MoVS₃Se in P3m1, no. 156, -2.4% biaxial strain parallel to (0001) by PBE+D3(BJ) → volume per atom 17 Å³/atom
wurtzite lithium fluoride, -1% biaxial strain parallel to (112̄0) by WC → volume per atom 10 Å³/atom; vs measured: unstrained LiF (Fm-3m): volume 8.17 Å³/atom (diffraction)
CdAs in Pbca, no. 61, +0.8% biaxial strain parallel to (001) by PET-OMAD-S (machine-learned potential) → volume per atom 23 Å³/atom
CdZnS2 in P-4m2 by WC → volume per atom 22 Å³/atom